Computed values

With r²SCAN+D4, we obtain for In2Al5P3As4 (#160) (under uniaxial strain of -3% in the [0001] direction) a volume of 22.7 Å³ per atom.
With GGA-PBEsol, we obtain for WRu3N4 (Pmm2) a volume of 10.0 Å³ per atom.
With rMS-RPBEl, we obtain for RhB2 (rhodium boride) (#59) a volume of 9.2 Å³ per atom.
Calculations on intermetallic WPd3 (#139) (under uniaxial strain of +1% in the [110] direction) with TM yield a volume of 14.7 Å³ per atom.
With SOGGA, we obtain for intermetallic Pt2AgAu (#10) ((001)-plane biaxial strain: +1%) a volume of 15.7 Å³ per atom.
Calculations on intermetallic Ba4Hg (#87) with GGA-PBEsol yield a volume of 47.9 Å³ per atom.
Calculations on alpha-ThSi2-type LaGe2 (under uniaxial strain of +1% in the [001] direction) with GGA-PBEsol yield a volume of 23.3 Å³ per atom.
Calculations on intermetallic Hf2TiRh (#123) with PET-OMat-S (machine-learned potential) yield a volume of 18.5 Å³ per atom.
Calculations on Ga3AlPAs3 (P3m1) (+1% biaxial strain in the (0001) plane) with GFN1-xTB (tight binding) yield a volume of 23.4 Å³ per atom.
With mBEEF, we obtain for cubic Na2S a volume of 22.5 Å³ per atom. Measurements on Na2S (Fm-3m) find a volume of 23.39 Å³/atom (diffraction).
With r²SCAN+D4, we obtain for SrH2SeS (#156) a volume of 23.2 Å³ per atom.
With r²SCAN, we obtain for intermetallic PtRhCu2 (#65) a volume of 13.1 Å³ per atom.
With PET-OMat-S+D3(BJ) (machine-learned potential), we obtain for ScAl3N4 (scandium aluminum nitride) (#6) ((100)-plane biaxial strain: +2%) a volume of 11.5 Å³ per atom.
With r²SCAN+rVV10, we obtain for intermetallic NiCuAg3 (#8) a volume of 14.5 Å³ per atom.
With GGA-PBEsol, we obtain for zinc-blende LuN a volume of 16.3 Å³ per atom. As measured, LuN (Fm-3m) has a volume of 13.53 Å³/atom (diffraction).
Calculations on Ga4AlSb5 (Imm2) with LDA yield a volume of 28.0 Å³ per atom.